Computed values

PBEsol+D3(BJ) run on w-BN (P63mc), +3% uniaxial strain along [0001] finished: minimum optical phonon frequency ω_min at the Γ point (imaginary modes negative) = 464.9 cm^-1, mean electronic dielectric constant ε∞ = 4.688; vs measured: unstrained BN (F-43m): electronic permittivity = 4.46
DFT (PBE) run on NaSnP (P6_3mc) (remark: doubtful: it includes the strain energy of another functional's geometry) finished: enthalpy of formation = -0.3 eV per atom